Computed values

Formula; Space group; Case; Method; Remark; Result; experiment
ordered Sr₀.₅Ca₀.₅Mg₂Sb₂; C2/m; -; WC; -; harmonic average of the effective mass of holes over crystal directions 0.216 mₑ; -
calcite CaCO₃; R-3c; [0001] axis strained uniaxially by -1.5%; LDA; -; harmonic average of the effective mass of holes over crystal directions 2.319 mₑ; -
ordered Mg₀.₅Zn₀.₅O; P4/mmm; +2.4% isotropic strain within the (001) plane; GGA-PBEsol; -; "harmonic average of the effective mass of holes over crystal directions 0.742 mₑ; G_VRH 86.87 GPa; VRH Young's modulus 218.9 GPa; second-order elastic constant C11 253.9 GPa; second-order elastic constant C12 50.47 GPa"; -
wurtzite AlN; P63mc; -; PBE+D4; -; harmonic average of the effective mass of holes over crystal directions 0.670 mₑ; -
BaCa₂Sb₂; P-3m1; -; LDA; -; harmonic average of the effective mass of holes over crystal directions 0.497 mₑ; -
B1 CsF; -; under 4 GPa pressure; r²SCAN; -; harmonic average of the effective mass of holes over crystal directions 1.585 mₑ; -
cubic BAs; -; ε_biax = +1.6% in the (111) plane, all other strains zero; MS2; -; "harmonic average of the effective mass of holes over crystal directions 0.256 mₑ; total energy per atom referenced to zero strain 8.026 meV/atom; average in-plane stress (σ_xx + σ_yy)/2 (tensile > 0) 5.996 GPa"; -
LiF; -; -; GGA-PBEsol; doubtful; harmonic average of the effective mass of holes over crystal directions 2.300 mₑ; -
BeCdSSe; P3m1; -; optB86b-vdW; -; "harmonic average of the effective mass of holes over crystal directions 0.355 mₑ; G_VRH 23.82 GPa; VRH Young's modulus 63.19 GPa; second-order elastic constant C11 80.36 GPa; second-order elastic constant C12 42.95 GPa"; -
LuVSe₄; I4₁/amd; -; r²SCAN; -; harmonic average of the effective mass of holes over crystal directions 0.899 mₑ; -
HgCd₂S₃; P3m1; -; GGA-PBEsol; -; "harmonic average of the effective mass of holes over crystal directions 0.131 mₑ; G_VRH 17.07 GPa; VRH Young's modulus 46.85 GPa; second-order elastic constant C11 90.50 GPa; second-order elastic constant C12 50.06 GPa"; -
hexagonal Li3P; P63/mmc; -; GGA-PBEsol; -; "harmonic average of the effective mass of holes over crystal directions 0.653 mₑ; G_VRH 35.94 GPa; VRH Young's modulus 83.70 GPa; second-order elastic constant C11 103.5 GPa; second-order elastic constant C12 22.43 GPa"; -
ZnO; -; -0.75% isotropic strain within the (0001) plane; GLLB-SC; -; harmonic average of the effective mass of holes over crystal directions 0.678 mₑ; unstrained ZnO (wurtzite, P63mc): hole mass 0.58 m_e
KTaO3; Pm-3m; -1.2% biaxial strain in the (001) plane; SCAN; doubtful; harmonic average of the effective mass of holes over crystal directions 1.456 mₑ; -
cubic BSb; -; -; MS2; -; harmonic average of the effective mass of holes over crystal directions 0.221 mₑ; -
ScInGaN₃; P3m1; -; r²SCAN; doubtful; harmonic average of the effective mass of holes over crystal directions 0.674 mₑ; -
YScAl2N4; P4mm; -; r²SCAN; -; harmonic average of the effective mass of holes over crystal directions 0.391 mₑ; -
hexagonal ZnS; -; ε_biax = +3% in the (0001) plane, all other strains zero; PBEsol+D3(BJ); -; "harmonic average of the effective mass of holes over crystal directions 0.394 mₑ; total energy per atom referenced to zero strain 18.98 meV/atom; average in-plane stress (σ_xx + σ_yy)/2 (tensile > 0) 5.183 GPa"; unstrained ZnS (P63mc): hole mass 1.4 m_e (along c, top)
GaAlP2; P-4m2; -1% biaxial strain in the (001) plane; GGA-PBEsol; -; "harmonic average of the effective mass of holes over crystal directions 0.271 mₑ; G_VRH 49.25 GPa; VRH Young's modulus 125.0 GPa; second-order elastic constant C11 167.5 GPa; second-order elastic constant C12 36.35 GPa"; -
ordered Mg₀.₅Zn₀.₅Se; R3m; -; LDA; -; harmonic average of the effective mass of holes over crystal directions 0.317 mₑ; -
AlBN₂; P3m1; -; RPBE; -; harmonic average of the effective mass of holes over crystal directions 0.792 mₑ; -
tetragonal PbTiO₃; P4mm; -; r²SCAN; -; harmonic average of the effective mass of holes over crystal directions 0.513 mₑ; -
rock-salt CaTe; Fm-3m; -; revPBE; -; harmonic average of the effective mass of holes over crystal directions 0.319 mₑ; -
wurtzite BP; P6₃mc; +2.4% isotropic strain within the (11-20) plane; GGA-PBE; -; harmonic average of the effective mass of holes over crystal directions 0.363 mₑ; -
HfSiC₂; R3m; -1.2% isotropic strain within the (0001) plane; GGA-PBE; doubtful; harmonic average of the effective mass of holes over crystal directions 1.200 mₑ; -
MgZn₂O₃; I-4m2; [001] axis strained uniaxially by +3%; RPBE+D3; -; harmonic average of the effective mass of holes over crystal directions 0.710 mₑ; -
In₂GaP₃; I-4m2; -; GGA-PBEsol; -; "harmonic average of the effective mass of holes over crystal directions 0.143 mₑ; G_VRH 37.05 GPa; VRH Young's modulus 94.79 GPa; second-order elastic constant C11 128.2 GPa; second-order elastic constant C12 30.32 GPa"; -
rock-salt NaF; -; -; GGA-PBE; -; harmonic average of the effective mass of holes over crystal directions 2.496 mₑ; -
ordered Ge₀.₅Si₀.₅O₂; Cmmm; constrained to the SnSiO₄ lattice; r²SCAN; -; harmonic average of the effective mass of holes over crystal directions 1.433 mₑ; -
zinc-blende CdS; F-43m; -1.5% biaxial strain in the (111) plane; GGA-PBEsol; -; "harmonic average of the effective mass of holes over crystal directions 0.272 mₑ; G_VRH 16.79 GPa; VRH Young's modulus 46.42 GPa; total energy per atom referenced to zero strain 3.519 meV/atom; average in-plane stress (σ_xx + σ_yy)/2 (tensile > 0) -1.474 GPa"; "unstrained CdS (P63mc): hole mass 0.8 m_e (300 K), shear modulus 15 GPa; unstrained CdS (hexagonal, P63mc): Young's modulus 42 GPa (polycrystal, 293 K)"
Sc₂InYN₄; R-3m; -; GGA-PBE; -; harmonic average of the effective mass of holes over crystal directions 0.427 mₑ; -
Mg₂ZnO₃; I4/mmm; +1.5% isotropic strain within the (001) plane; MS2; -; harmonic average of the effective mass of holes over crystal directions 0.862 mₑ; -